First-principles data

Calculations on As2O8SnSr in C2/m, No. 12 with hybrid DFT (HSE06) yield a calculated direct band gap of 4.79 eV, a mass density of 4.61 g/cm^3 and an energy above the convex hull of competing phases of 6 meV per atom.

With r²SCAN+U, we obtain for AgCoF6 in P-1 an atomic volume of 13.1 Å3/atom.

With DFT (r2SCAN), we obtain for Bi2O5S in Aem2, No. 39 a magnetic moment of 0.00 μB/atom.

With DFT (r2SCAN), we obtain for CuGaMg2Se4 in I-4, No. 82 a mass density of 4.32 g/cm^3, an energy above the convex hull of competing phases of 26 meV per atom and a cohesive energy of the solid of 3.53 eV/atom.

Calculations on a (100)-oriented surface of AgCa2Pt in P21/m, No. 11 with DFT (r2SCAN) yield a specific surface energy of 0.56 J/m^2.

With hybrid DFT (HSE06), we obtain for Ag2CdSe2SiTe2 in C2, No. 5 a calculated direct band gap of 1.33 eV.

With hybrid DFT (HSE06), we obtain for O2V(B) in C2/m, No. 12 a calculated energy gap of 0.83 eV. In the lab, it shows a band gap of 0.6 eV (give or take 0.1, in a phase that strain holds, at an unstated temperature, by infrared spectroscopy and ellipsometry, on a twinned crystal).

With DFT (r2SCAN), we obtain for GaNi6Ti in P4/mmm, No. 123 an atomic volume of 11.2 Å3/atom.

With r²SCAN+U, we obtain for Li5Mn6O12 in P1, No. 1 a mass density of 4.20 g/cm^3 and an energy above the convex hull of competing phases of 38 meV per atom.

With DFT (r2SCAN), we obtain for magnesite (MgCO3) in R-3c an electronic contribution to the dielectric constant of 2.66, a lowest zone-centre optical mode frequency of 218 cm⁻¹, a highest zone-centre phonon wavenumber with the longitudinal-optical (LO) correction of 1606 cm⁻¹ and an average frequency ω_avg of the polar lattice vibrations of 315 cm⁻¹.

Calculations on a (100)-oriented surface of ordered MgTe0.75S0.25 in Pmm2, No. 25 with r²SCAN+rVV10 yield a specific surface energy of 0.49 J/m^2.

Calculations on Ir2LaMg5 in Immm, No. 71 with DFT (r2SCAN) yield a bulk modulus B0 of 68 GPa.

Calculations on HfSn2 in P6/mmm, No. 191 with r²SCAN+rVV10 yield an enthalpy of formation of 0.04 eV/atom.

Calculations on Y5Sb4S in I4/m with DFT (r2SCAN) yield a magnetic moment of 0.00 μB/atom.

Calculations on a (011)-oriented surface of Ga2GeO5 in P-1, No. 2 with r²SCAN+rVV10 yield a specific surface energy of 1.35 J/m^2.

Calculations on MoNa3O4 in Pmn21, No. 31 with r²SCAN+U yield a calculated direct band gap of 1.54 eV.